[PET-OMAD-S+D3(BJ) (machine-learned potential)] 3R-silver gallium oxide, uniaxial [1-100] strain of -3%: atomic volume = 11.5 Å3/atom [experiment: unstrained AgGaO2 (Pna21): volume = 13.59 Å³/atom (293 K, diffraction)]
[r²SCAN+D3(BJ)] Ag1 H4 N1 S4 W1 in I-4: atomic volume = 16.6 Å3/atom
[r²SCAN+SOC] Al1 Ga2 Ir3 Rh3 Sc3 in Imm2: atomic volume = 14.9 Å3/atom
[r²SCAN+SOC] Nb4VCrC2N4 in Cm, +1.5% biaxial strain in the (100) plane: atomic volume = 10.4 Å3/atom
[PET-MAD-S 1.6+D3(BJ) (machine-learned potential)] O1 Se2 Zn3 in Cmc2_1: atomic volume = 18.0 Å3/atom
[optB88-vdW] hexagonal barium bromide: atomic volume = 34.8 Å3/atom [experiment: BaBr2 (Pnma): volume = 33.90 Å³/atom (diffraction)]
[r²SCAN0] Cu2 I4 Rb1 Tl1 in I222: atomic volume = 39.3 Å3/atom
[HSEsol] Al4 As3 N1 in Amm2: atomic volume = 18.8 Å3/atom
[r2SCAN] Au6LiAg in Cmmm, -0.75% uniaxial strain along [010]: atomic volume = 17.0 Å3/atom
[r2SCAN] barium aluminum niobate in Fm-3m: atomic volume = 12.7 Å3/atom
[PBEsol+D3(BJ)] Ag1 Cl3 Na2 in Immm, (001) in-plane biaxial strain of +1%: atomic volume = 20.4 Å3/atom
[vdW-DF2] Ca2 F2 S1 in P-3m1: atomic volume = 18.2 Å3/atom
[optB88-vdW] C1 Si2 Sn3 in Imm2: atomic volume = 24.3 Å3/atom
[OFR2] Si1 Ta5 in R-3m: atomic volume = 17.4 Å3/atom
[r2SCAN] ferruccite (sodium tetrafluoroborate) in Cmcm: atomic volume = 11.6 Å3/atom [experiment: volume = 12.11 Å³/atom (diffraction)]
[r²SCAN+D4] Br3 Te1 in Cm, pressure: 1 GPa: atomic volume = 32.2 Å3/atom
[HSE12s] spinel nickel germanate, pressure: 4 GPa: atomic volume = 9.7 Å3/atom
[PBEsol] CaMg2CdO4 in Cmmm, +3% biaxial strain in the (001) plane: atomic volume = 12.1 Å3/atom
[r2SCAN] Na2 O4 Rb1 Sb1 in I-42m, (001) in-plane biaxial strain of +1%: atomic volume = 17.1 Å3/atom
[HSE06+D3(BJ)] ZrPt2SSe5 in P3m1, +2.25% uniaxial strain along [0001]: atomic volume = 20.6 Å3/atom
[PBEsol] Bi2 O7 Te2 in C2/m, uniaxial [100] strain of -2%: atomic volume = 16.3 Å3/atom
[PBEsol] Cu1 Ir3 in Cmmm: atomic volume = 13.6 Å3/atom
[HSE06] Cd1 Li2 Se4 Si1 in I-4, uniaxial [100] strain of -0.8%: atomic volume = 24.3 Å3/atom
[rVV10] α-bismuth selenide, uniaxial [11-20] strain of +2.4%: atomic volume = 30.2 Å3/atom [experiment: unstrained Bi2Se3 (R-3m): volume = 28.38 Å³/atom (diffraction)]
[SevenNet-l3i5 (machine-learned potential)] L12 FePd3 in Pm-3m, (110) in-plane biaxial strain of +4.5%: atomic volume = 15.6 Å3/atom
[MACE-MPA-0 (machine-learned potential)] K3RbIn2Sb2 in Pm: atomic volume = 38.8 Å3/atom
[PET-OMat-S (machine-learned potential)] Ag4 Au1 Sn1 in C2/m: atomic volume = 18.8 Å3/atom
[HSE06] Ba1 Bi1 P1 Zn2 in F222: atomic volume = 24.7 Å3/atom
[PBEsol] CaPtH2 in R-3m: atomic volume = 13.8 Å3/atom
[TM] Ag2 Ca1 Si2 in I4/mmm: atomic volume = 18.6 Å3/atom
[PET-OMAD-S (machine-learned potential)] Al4 Ca2 Ga3 Zn1 in P-4m2: atomic volume = 19.4 Å3/atom
[PBEsol] Hg2 Mg1 S3 in Immm: atomic volume = 19.6 Å3/atom